DFT results

At the rev-vdW-DF2 level, SbSeI (P2_1/c, #14) shows a lattice parameter a of 4.144 Å, a lattice parameter b of 10.51 Å and a unit-cell parameter c of 8.727 Å.
At the r2SCAN level, Al2O3 (R-3) shows a lattice parameter a of 4.800 Å and a unit-cell parameter c of 13.39 Å.
According to PBE, delta′-NbN (P63/mmc) has a lattice parameter a of 2.984 Å, a unit-cell parameter c of 5.567 Å, a density ρ of 8.273 g/cm3, a nearest-neighbor distance averaged over all atoms of 2.215 Å and a smallest interatomic separation of 2.215 Å. When it is measured, a = 2.968, c = 5.535 Å (δ', anti-NiAs type, nominal formula, NbNx). When NbN (phase not stated) is measured, the density is 8 g/cm³.
At the PBE level, a Cr substitutional on Mo (site 1 of 2) in MoN (P6_3/mmc, #194) (1 in 16) (remark: doubtful) shows a lattice parameter a of 2.849 Å, a unit-cell parameter c of 11.37 Å, an average distance from the impurity site to the 6 nearest atoms of 2.112 Å and an atomic volume change ΔΩ/Ω_0 of -1.149 %.
At the PBEsol level, ordered AlP0.6As0.4 (R3m, #160) shows a lattice parameter a of 3.927 Å, a unit-cell parameter c of 48.10 Å, a density ρ of 2.928 g/cm3, a nearest-neighbor distance averaged over all atoms of 2.390 Å and a smallest interatomic separation of 2.370 Å.
At the PBE level, Sc4Ir7Si6 (Im-3m, #229) shows a lattice parameter a of 8.065 Å.
According to PBEsol, Ta2AsP (Imm2) has a lattice parameter a of 3.349 Å, a lattice parameter b of 3.390 Å, a unit-cell parameter c of 11.45 Å, a density ρ of 11.96 g/cm3, a nearest-neighbor distance averaged over all atoms of 2.535 Å and a smallest interatomic separation of 2.506 Å.
According to LDA, Pb substituting for Sb in Nb3Sb (P42/mmc) (under -2.4% of biaxial strain in the (001) plane, 25% Pb) has a lattice parameter a of 5.078 Å, a unit-cell parameter c of 5.336 Å, an average distance from the impurity site to the 12 nearest atoms of 2.910 Å and an atomic volume change ΔΩ/Ω_0 of 0.858 %.
At the PBE+D3(BJ) level, an As substitutional on Te in Pt2SSe2Te (Pm, #6) (12.5% As) shows a lattice parameter a of 4.905 Å, a lattice parameter b of 3.782 Å, a unit-cell parameter c of 6.549 Å, an average distance from the impurity site to the 3 nearest atoms of 2.533 Å and an atomic volume change ΔΩ/Ω_0 of -1.127 %.
According to PBE, 4H-ZnS (P63mc) has a lattice parameter a of 3.848 Å and a unit-cell parameter c of 12.60 Å. In the lab, it shows a = 3.814, c = 12.46 Å (4H).
According to r2SCAN, fergusonite YNbO4 (C2/c, #15) has a lattice parameter a of 7.080 Å, a lattice parameter b of 10.98 Å and a unit-cell parameter c of 5.092 Å. Measurements on it find a = 7.645, b = 10.999, c = 5.317 Å (structure refinement by Weitzel & Schröcke, on the paper's own axes).
According to PBE, C substituting for N (next to 3 Al and 3 Sc) in YScAlN3 (P3m1) (1 in 12) has a lattice parameter a of 3.234 Å, a unit-cell parameter c of 7.737 Å, an average distance from the impurity site to the 6 nearest atoms of 2.248 Å and an atomic volume change ΔΩ/Ω_0 of 1.114 %.
At the r2SCAN level, a Mn substitutional on Zn (site 2 of 2) in CdHgZn2S4 (P3m1, #156) (1 in 8) shows a lattice parameter a of 3.980 Å, a unit-cell parameter c of 13.21 Å, an average distance from the impurity site to the 4 nearest atoms of 2.435 Å and an atomic volume change ΔΩ/Ω_0 of 0.706 %.
At the PBE level, ordered CdSe0.75S0.25 (P-43m, #215) shows a lattice parameter a of 6.134 Å, a density ρ of 5.171 g/cm3, a nearest-neighbor distance averaged over all atoms of 2.624 Å and a mean bond length at the S site for 4-fold coordination of 2.592 Å.
According to PBE, Na2MgSiO4 (Pc, #7) has a lattice parameter a of 5.334 Å, a lattice parameter b of 5.569 Å and a unit-cell parameter c of 8.816 Å. In the lab, it shows a = 5.26 Å (diffraction, on the paper's own axes).
According to PBEsol, CdZnGa4O8 (F-43m, #216) has a lattice parameter a of 8.504 Å.
According to r2SCAN, Mo substituting for Ti in HfTi2N3 (P-3m1) (12.5% Mo) has a lattice parameter a of 3.093 Å, a unit-cell parameter c of 7.450 Å, an average distance from the impurity site to the 6 nearest atoms of 2.214 Å and an atomic volume change ΔΩ/Ω_0 of 0.402 %.
According to LDA, an In substitutional on Ca in CaF2 (Fm-3m, #225) (1 in 8) has a lattice parameter a of 5.358 Å, an average distance from the impurity site to the 8 nearest atoms of 2.361 Å and an atomic volume change ΔΩ/Ω_0 of 1.492 %.
At the PBE level, Sn substituting for As in InGaAsSb (R3m) (25% Sn) shows a lattice parameter a of 4.432 Å, a unit-cell parameter c of 21.67 Å, an average distance from the impurity site to the 4 nearest atoms of 2.735 Å and an atomic volume change ΔΩ/Ω_0 of 3.000 %.
According to PBE, ordered NbAs0.5P0.5 (Imm2, #44) has a lattice parameter a of 3.385 Å, a lattice parameter b of 3.434 Å, a unit-cell parameter c of 11.61 Å, a density ρ of 7.180 g/cm3, a nearest-neighbor distance averaged over all atoms of 2.566 Å and a smallest interatomic separation of 2.538 Å.
According to PBE, NaBiSe2 (Fd-3m, #227) has a lattice parameter a of 12.07 Å, a density ρ of 5.892 g/cm3, a nearest-neighbor distance averaged over all atoms of 2.998 Å and a mean bond length at the Bi site for 6-fold coordination of 2.979 Å. When NaBiSe2 (NaCl type, disordered cations, Fm-3m) is measured, the density is 6.4 g/cm³ (powder, pycnometer).
According to PBEsol, MgAl (R-3m) has a lattice parameter a of 3.013 Å, a unit-cell parameter c of 14.58 Å, a density ρ of 2.228 g/cm3, a nearest-neighbor distance averaged over all atoms of 2.989 Å and a mean bond length at the Al site for 12-fold coordination of 3.001 Å.
According to PBE, I substituting for Se (site 2 of 2) in Cd5HgSe2Te4 (P3m1) (1 in 6) has a lattice parameter a of 4.645 Å, a unit-cell parameter c of 22.57 Å, an average distance from the impurity site to the 4 nearest atoms of 3.142 Å and an atomic volume change ΔΩ/Ω_0 of 2.741 %.
According to r2SCAN, Mg2CdZnS4 (R3m, #160) has a lattice parameter a of 3.986 Å and a unit-cell parameter c of 39.23 Å.